Computed values

1. orthorhombic BaZnTe₂O₇ (space group Ama2, no. 40), (010) face: r²SCAN ionisation energy 4.86 eV
2. hexagonal TbCd₃ (space group P6₃/mmc, no. 194), (101̄0) face: r²SCAN E_surf 0.82 J m⁻²
3. triclinic Li₅Ti₈O₁₆ (space group P1, no. 1): r2SCAN+rVV10 compression modulus 170 GPa
4. AlSe (space group P63/mmc): Boltzmann equation in r2SCAN+rVV10 ratio of coherence conductivity κc to total lattice thermal conductivity κL at 300 K (BTE with the r2SCAN functional) 0.16 %, κ_lat anisotropy (most conductive over least conductive direction) at T = 300 K in r2SCAN with a dispersion correction 18.4, lattice thermal conductivity along the least conductive direction at 300 K (BTE, r2SCAN) 1.83 W m⁻¹ K⁻¹, mean relative phonon linewidth at 300 K (dispersion-corrected r2SCAN) 0.6 %, orientation-averaged phonon thermal conductivity at 300 K from r²SCAN Boltzmann transport calculations 23.05 W m⁻¹ K⁻¹
5. fergusonite YNbO4 (space group C2/c): r²SCAN (remark: with a line 73% as strong at 131 cm⁻¹) frequency of the most intense Raman mode in the 120–400 cm⁻¹ range 325 cm-1
6. trigonal BiGeTe₃ (space group P3̄1m, no. 162): r2SCAN+rVV10 maximum acousto-optic figure of merit M2 for longitudinal waves 9824 10⁻¹⁵ s³/kg, max. Brillouin FOM (n⁷p²/ρv) 44278.8 10⁻⁹ m² s/kg, pressure derivative of the average refractive index (dn/dP) 254.22 10⁻³ per GPa, stress-optical constant C_max 285.89 per TPa
7. monoclinic ordered ZnTe₀.₅S₀.₅ (space group Cm, no. 8): HSE calculated direct band gap 2.04 eV, calculated electronic band gap Eg with SOC included 1.92 eV, D_calc 4.99 g/cc, energy relative to competing phases 49 meV per atom; vs experiment: ZnTe0.5S0.5 (alloy): band gap 2.36 eV
8. corundum-type thallic oxide: r²SCAN (remark: without scattering by electrons) r2SCAN-BTE κl ∥ a at 300 K 7.01 W m⁻¹ K⁻¹, κph(300 K) parallel to b from the Peierls–Boltzmann equation at the r²SCAN level 7.01 W m⁻¹ K⁻¹, lattice thermal conductivity along [001] at 300 K obtained by solving the BTE with r2SCAN force constants 6.07 W m⁻¹ K⁻¹, r2SCAN-BTE orientationally averaged lattice thermal conductivity at 300 K in the isotopically pure limit 6.70 W m⁻¹ K⁻¹, lattice contribution to the thermal conductivity at 300 K, maximized over direction (Boltzmann equation, r2SCAN functional) 7.01 W m⁻¹ K⁻¹
9. triclinic ZnNi₉O₁₀ (space group P1̄, no. 2): Boltzmann equation in r2SCAN+U average frequency-normalised phonon broadening at 300 K from r2SCAN+U Boltzmann transport calculations 1.70 %
10. tetragonal Sc₂RuGe₂ (space group P4/mbm, no. 127): r²SCAN volume per atom 17.2 Å³/atom
11. In2AlAsSe3 (space group Cm): r2SCAN+rVV10 formation energy -0.67 eV atom⁻¹
12. tetragonal Li₂CuSn₂ (space group I4₁/amd, no. 141): r2SCAN+rVV10, for the best-conducting or the mean polarisation (remark: above a zero of ε1 at 1.73 eV that is too damped to count) lowest plasmon energy ħω_p (highest-conductivity or averaged polarization) 13.43 eV
13. monoclinic germanium(IV) sulfate (Ge(SO₄)₂) (space group C2/c, no. 15): r2SCAN+rVV10 shear modulus 13 GPa, Young modulus 31 GPa
14. orthorhombic Hf₂ZrN (space group Cmmm, no. 65): derived from Eliashberg theory (on r2SCAN's linear response, with PBEsol's spin-orbit correction) clean-limit depairing current density 0.00 MA/cm²
15. monoclinic Cu₂MgSiSe₃S (space group Cm, no. 8): r²SCAN compression modulus 70 GPa
16. orthorhombic Ca₃Ag₆In₅ (space group Immm, no. 71), (001) face: r²SCAN E_surf 0.79 J m⁻²
17. orthorhombic Y₃As₂S (space group Immm, no. 71): r2SCAN+rVV10 total magnetic moment per atom 0.00 Bohr magnetons per atom
18. hexagonal NbVB₄ (space group P6/mmm, no. 191): anisotropic Eliashberg theory in r2SCAN anisotropic Eliashberg Tc (r2SCAN) 3.4 K
19. monoclinic MgAg₃Al (space group P2₁/c, no. 14), (010) face: r²SCAN work function φ 4.11 eV
20. orthorhombic Sr₃Ni₇N₄ (space group Immm, no. 71): GGA-PBEsol volume per atom 15.4 Å³/atom
21. La3SCl3 (space group I4132): r2SCAN, from the optical spectrum ωp,intra 1.24 eV
22. Pd5Ag4 (space group I4/mmm), (110) surface: r²SCAN work function φ 4.67 eV
23. tetragonal Li₄Pd₃ (space group I4/mmm, no. 139): DFT-LDA total magnetic moment per atom 0.00 Bohr magnetons per atom
24. tetragonal Hf₄TiN₄ (space group I4/m, no. 87): GGA-PBEsol compression modulus 236 GPa
25. orthorhombic BeHCl (space group Cmc2₁, no. 36): r2SCAN+rVV10 D_calc 1.78 g/cc, energy relative to competing phases 0 meV per atom, cohesive energy 3.41 eV atom⁻¹
26. trigonal HfTaFe₄ (space group P3̄m1, no. 164), (101̄0) face: r2SCAN+rVV10 work function φ 4.23 eV
27. tetragonal cesium hydrosulfide (CsSH) (space group I4/m, no. 87): PBEsol, with the gap widened to HSE06's high-frequency dielectric constant with the band gap corrected to the HSE06 value 3.3, static dielectric constant with the band gap corrected to the HSE06 value 9.4
28. monoclinic Bi₂Te₃O₈(TeO₃): r2SCAN+rVV10 volume per atom 15.1 Å³/atom; vs experiment: volume 15.40 Å³/atom (diffraction)
29. trigonal platinum diselenide (PtSe₂) (space group P3̄m1, no. 164): r²SCAN volume per atom 23.2 Å³/atom; vs experiment: volume 20.18 Å³/atom (diffraction)
30. BiScS3 (space group R3c): r²SCAN r2SCAN-BTE κl ∥ a at 300 K 2.09 W m⁻¹ K⁻¹, κph(300 K) parallel to b from the Peierls–Boltzmann equation at the r²SCAN level 2.09 W m⁻¹ K⁻¹, lattice thermal conductivity along [001] at 300 K obtained by solving the BTE with r2SCAN force constants 2.58 W m⁻¹ K⁻¹, phonon MFP at 50% of cumulative κL at 300 K from the Boltzmann transport equation with r2SCAN 53.8 nm, r2SCAN-BTE orientationally averaged lattice thermal conductivity at 300 K in the isotopically pure limit 2.26 W m⁻¹ K⁻¹, four-phonon scattering rate of heat-carrying phonons normalized to their total rate at 300 K (Boltzmann equation, r2SCAN functional) 9.8 %
31. zircon-type lutetium orthovanadate: r2SCANh calculated direct band gap 4.25 eV, D_calc 6.32 g/cc, energy relative to competing phases -206 meV per atom; vs experiment: band gap 3.8 eV (single crystal), density 6.266 g/cm³ (zircon-type, single crystal, 296 K, X-ray density, single-crystal X-ray diffraction)
32. cubic antiperovskite Ca₃PbO: r²SCAN total magnetic moment per atom 0.00 Bohr magnetons per atom